Calculated properties

Compound  Symmetry  System  Functional  Remark  Ionization energy [eV]  observed
In₃Se₂S  Cm, No. 8  two-dimensional (2D) nanosheet, 1 layer  HSE06@PBE  doubtful  6.45  -
orthorhombic GeS  Pnma  sheet, 3 layers  DFT (LDA)  -  5.10  GeS (orthorhombic layered, Pnma): ionisation energy 5.74 eV (XPS)